Computed values

SrScAs (space group P4/nmm, #129) by GGA-PBEsol -> calculated E_gap 0.0 eV
HgTe (space group F-43m), -1.5% biaxial strain in the (001) plane by MN12-SX -> calculated E_gap 0.0 eV; vs experiment: unstrained HgTe (zincblende, F-43m): band gap = 0.0 eV (298 K, zero-gap, direct)
CaSnTe2 (space group P4/mmm) by SCAN0 -> calculated E_gap 1.2 eV
SnSi5 (space group P3m1), -1.5% biaxial strain in the (0001) plane by B3PW91 -> calculated E_gap 0.9 eV
KCdSbCl6 (space group P312, #149), -3% biaxial strain parallel to (0001), zero out-of-plane strain by HISS+SOC -> calculated E_gap 4.3 eV
CaCd2ZnSe4 (space group R3m, #160), under 2 GPa by GW (G₀W₀@r2SCAN) -> calculated E_gap 2.0 eV
SrCd2Br5Cl (space group Cm, #8) by B1WC -> calculated E_gap 4.1 eV
BaSb2O6 (space group Pbam) by N12 -> calculated E_gap 1.0 eV
LiZrRhSn (space group F-43m), -0.75% biaxial strain in the (001) plane by GW (G₀W₀@HSE06) -> calculated E_gap 1.8 eV
chalcostibite copper antimony disulfide by HSE -> calculated E_gap 1.6 eV; vs experiment: optical gap = 1.5 eV (surface oxidised to antimony oxide, optical measurements)
cadmium selenide (CdSe) (space group P3121, #152) by LDA (remark: doubtful) -> calculated E_gap 0.0 eV; vs experiment: CdSe (α, P63mc): band gap = 1.74 eV (298 K)
magnesium orthosilicate (Mg2SiO4) (space group Cmc21, #36), under 5 GPa by HSE -> calculated E_gap 7.1 eV; vs experiment: Mg2SiO4 (forsterite, Pnma) at ambient pressure: band gap = 8.4 eV (single crystal)
ordered Ga0.2Al0.8N (space group Imm2, #44), +1% uniaxial deformation along [100], cell otherwise fixed by r2SCANh -> calculated E_gap 4.5 eV
rock-salt rubidium iodide (space group Fm-3m, #225) by mBJ -> calculated E_gap 5.8 eV; vs experiment: band gap = 6.1 eV (rocksalt)
La2ScAu (space group P4mm, #99) by vdW-DF -> calculated E_gap 0.0 eV
ordered InSe0.25S0.75 (space group Cm, #8) by HSE06+D3(BJ) -> calculated E_gap 1.5 eV
half-Heusler ZrRhSb, +1.5% biaxial strain parallel to (110), zero out-of-plane strain by GLLB-SC -> calculated E_gap 1.3 eV
N (space group Immm), at 3 GPa by HSE06+D3(BJ) -> calculated E_gap 8.6 eV; vs experiment: N2 (Pa-3): optical gap = 8.5 eV (film, 6 K, VUV absorption)
Al3As2Sb (space group P3m1, #156), -1% biaxial strain parallel to (0001) by PBEsol+D3 -> calculated E_gap 0.6 eV
SnWPt2S4Se4 (space group C2/m, #12) by HSEsol -> calculated E_gap 0.0 eV
Sn6AsP5 (space group Cm, #8) by HSE -> calculated E_gap 0.8 eV
Rb6OTe2 (space group P-3m1, #164) by DD-RSH-CAM -> calculated E_gap 3.5 eV
Sr4NiPtCu2P4 (space group Imm2, #44) by WC -> calculated E_gap 0.0 eV
SrMgAsI (space group R-3m, #166) by HISS -> calculated E_gap 2.7 eV
beta-Sn (space group I41/amd), +3% uniaxial strain along [110], other dimensions held by HSE -> calculated E_gap 0.0 eV; vs experiment: unstrained Sn (I41/amd): band gap = 0 eV (a metal, no gap)
SnPbHgO2Cl2 (space group Cm, #8) by DD-r2SCANH -> calculated E_gap 3.5 eV
In2NSb (space group P3m1, #156) by r2SCAN+SOC -> calculated E_gap 0.0 eV
Sn3NiN (space group Cmcm) by HSE -> calculated E_gap 0.0 eV
Cs2KInBr4 (space group P2/m, #10), under 4.5 GPa by TASK -> calculated E_gap 4.2 eV
Sc4TiVPt6 (space group C2/m, #12) by rMS-RPBEl -> calculated E_gap 0.0 eV
Cs3AuC4N4 (space group R3c, #161) by vdW-DF3-opt2 -> calculated E_gap 3.9 eV
Ta4Nb7Mo (space group I4/mmm, #139) by r²SCAN -> calculated E_gap 0.0 eV